DFT results

Within DFT-PBEsol, Ca1 Ge4 Mg2 Sr1 Zn2 (C222, #21) (-2% [001] uniaxial strain) (remark: doubtful) is found to have a density of states within about 0.2 eV of the Fermi level of 0.372 states/eV per atom.
Within SCAN, chalcopyrite CuAlSe2 (I-42d, #122) (-0.5% [001] uniaxial strain) is found to have a theoretical band gap of 1.48 eV. Experimentally, unstrained CuAlSe2 (chalcopyrite, I-42d) has a band gap of 2.65 eV (110 K, direct).
Within DFT-PBEsol, Pd2In (Pnma) is found to have a density of states within about 0.4 eV of the Fermi level of 0.405 states/eV per atom.
Cd2 S1 Sn2 Te3 (P4mm, #99) (same cell size and shape as Pb2Sn2STe3) was studied in DFT-PBEsol (remark: doubtful), where its extinction coefficient at 589 nm equals 3.232.
Within PBEsol+SOC, Al2 Ir3 Mn1 (P-3m1, #164) (at 15 GPa) is found to have a theoretical band gap of 0.00 eV.
Ga2 S1 Sb2 Se5 (P-3m1, #164) was studied in r2SCAN+D3(BJ) (remark: doubtful), where its lattice constant c equals 18.82 Å.
Ga1 Mg1 (C2/m, #12) was studied in DFT-PBEsol, where its volume equals 18.9 Å³ per atom. Experiment gives Ga1 Mg1 (I41/a) a volume of 19.16 Å³/atom (diffraction).
Cu1 Ni2 Sn1 (Amm2, #38) was studied in SOGGA, where its density of states within about 0.2 eV of the Fermi level equals 0.628 states/eV per atom.
Within GAM, Sr1 Te3 (P-42_1m, #113) (at 0.5 GPa) is found to have a volume of 36.2 Å³ per atom.
Within DFT-PBEsol, ZrCo6Sn4Si2 (P-6m2) is found to have a density of states within about 0.4 eV of the Fermi level of 0.855 states/eV per atom.
Hg1 Mg4 S5 (I-4, #82) was studied in DFT-r2SCAN, where its mean electron mass equals 0.32 electron masses.
Ba2RuZnO6 (I4/mmm) (on the lattice of Sr2RuZnO6) was studied in DFT-PBEsol, where its bulk modulus equals 191 GPa.